Simulation summary

Experimentally, ZnTe (P63mc) has a volume of 27.59 Å³/atom (diffraction).
Task: estimate the MACE-MPA-0 (machine-learned potential) result for wurtzite ZnTe in P63mc.
Answer: average volume per atom 29.9 Å3/atom

Task: estimate the PBEsol result for ordered SnCd$_2$Se$_{1.5}$Te$_{1.5}$ in Cm, #8 (on the lattice of Sn2Ge4Se3Te3).
Answer: N(E) within ~0.4 eV of E$_F$ 0.178 states/eV per atom

Q: What does PBEsol give for MoSi$_7$C$_8$ in R3m, #160 (+1% uniaxial strain along [0001])?
A: The average volume per atom is 10.7 Å3/atom.

Q: What does LDA give for W2Sn2S5Te3 in P3m1 (-1% biaxial strain in the (0001) plane)?
A: The N(E) within ~0.4 eV of E$_F$ is 0.252 states/eV per atom.

Q: What does LDA give for Na$_2$Zn$_2$O$_3$ in P4$_3$2$_1$2, #96 (-1% biaxial strain in the (100) plane)?
A: The average electron effective mass is 0.25 m₀.

Task: estimate the SevenNet-l3i5 (machine-learned potential) result for a 2D slab of Sb$_2$SeTe$_2$.
Answer: mean in-plane stiffness (2D Young's modulus) 33.32 N/m

Task: estimate the PBE+D3(BJ) result for alpha-Bi$_2$Se$_3$ (-0.8% biaxial strain in the (0001) plane).
Answer: strain energy 0.968 meV/atom and mean biaxial stress (tension positive) -0.681 GPa

Q: What does PBE+D3(BJ) give for Au$_3$Na$_5$O$_4$ in I4/mmm, #139 (remark: doubtful: it includes the strain energy of another functional's geometry)?
A: The formation energy per atom is -0.85 eV/atom.

In experiments on unstrained SiO2 (P3221), the volume is 12.56 Å³/atom (diffraction).
Q: What does BKS (force field) give for α-quartz SiO$_2$ (+1.5% uniaxial strain along [0001])?
A: The average volume per atom is 12.9 Å3/atom.

Task: estimate the WC result for Sc$_2$V$_2$IrCu in P4/mmm, #123.
Answer: N(E) within ~0.2 eV of E$_F$ 0.810 states/eV per atom

Task: estimate the LDA result for CuAlI4 in P2/m (at 1.5 GPa).
Answer: theoretical direct band gap 0.750 eV

Task: estimate the PET-MAD-S 1.6 (machine-learned potential) result for Nb$_2$TaGeO$_8$ in Pmm2, #25 (at 2 GPa).
Answer: average volume per atom 10.6 Å3/atom

Q: What does rev-vdW-DF2 give for ordered W$_{0.5}$Mo$_{0.5}$O$_3$ in Pm, #6 (+2% biaxial strain in the (001) plane, other dimensions held) (remark: doubtful)?
A: The hole effective mass m$_h$* harmonically averaged over directions is 1.907 m₀.

Q: What does PBEsol give for Lu2AsPO8 in I-4m2 (+0.8% biaxial strain in the (100) plane)?
A: The theoretical E$_g$ is 4.09 eV.

Q: What does PBE+D3 give for Cd$_6$HgTe$_7$ in R3m, #160 (remark: doubtful: it includes the strain energy of another functional's geometry)?
A: The formation energy per atom is -0.36 eV/atom.

In experiments on AlP (F-43m), the bulk modulus is 95 GPa.
Task: estimate the AM05 result for zinc-blende AlP in F-43m.
Answer: bulk modulus K 84 GPa

Task: estimate the MS2 result for Ti$_2$Se in P-3m1, #164 (remark: doubtful).
Answer: N(E) within ~0.2 eV of E$_F$ 0.401 states/eV per atom

Q: What does PET-OMat-S (machine-learned potential) give for NiV$_2$S$_4$ in C2/m, #12 (+2.25% shear strain between [100] and [010])?
A: The strain energy is 0.960 meV/atom and the shearing stress (τ) is 0.914 GPa.

Task: estimate the HSE06@PBE result for CdSO4 in Cmcm, No. 63.
Answer: theoretical E$_g$ 5.18 eV

Q: What does PBEsol give for FeCo$_4$ in C2/m, #12 (+3% uniaxial strain along [100])?
A: The average volume per atom is 10.7 Å3/atom.

Task: estimate the PBEsol result for SbGa3AlP5 in R3m.
Answer: N(E) within ~0.2 eV of E$_F$ 0.338 states/eV per atom

Q: What does LDA give for VSe2 in P-3m1 (+0.75% biaxial strain in the (0001) plane)?
A: The net magnetic moment μ is 0.00 Bohr magnetons per atom.

Q: What does r²SCAN+rVV10 give for CdSn$_3$O$_4$ in P4mm, #99 (on the lattice of MgSn3O4) (remark: doubtful: the gap is so narrow that the bands may be inverted)?
A: The average electron effective mass is 0.83 m₀.

Task: estimate the r2SCAN result for Cs$_2$AgVO$_4$ in Cmc2$_1$, #36.
Answer: net magnetic moment μ 0.00 Bohr magnetons per atom

Q: What does PBE give for Zn2SeTe in P3m1?
A: The average electron effective mass is 0.08 m₀.

Task: estimate the r2SCAN result for Sr$_3$Ru$_2$O$_7$ in I4/mmm, #139.
Answer: net magnetic moment μ 0.35 Bohr magnetons per atom

Q: What does r²SCAN+D4 give for Li$_4$AsH in I4$_1$/a, #88 (remark: without LO-TO splitting)?
A: The maximum zone-center phonon frequency (no LO-TO splitting) is 927 cm^-1.

Task: estimate the HSE06 result for ordered Mg$_{0.375}$Hg$_{0.375}$Zn$_{0.25}$Se in Cmm2, #35.
Answer: theoretical E$_g$ 1.58 eV

Q: What does PBE give for a sheet of ZrSnSe4 (-0.75% biaxial strain in its plane)?
A: The work function Φ is 5.81 eV.

Q: What does PBEsol give for a sheet of CoCl2?
A: The work function Φ is 5.95 eV.

Task: estimate the PBE0@PBE result for In$_3$Ga$_3$P$_5$As in P3m1, #156 (+4.5% shear strain between [1-100] and [0001]).
Answer: theoretical E$_g$ 1.33 eV

Task: estimate the PBEsol result for Na$_2$PtH$_6$ in Fm-3m, #225 (+1% biaxial strain in the (001) plane) (remark: without LO-TO splitting).
Answer: maximum zone-center phonon frequency (no LO-TO splitting) 2114 cm^-1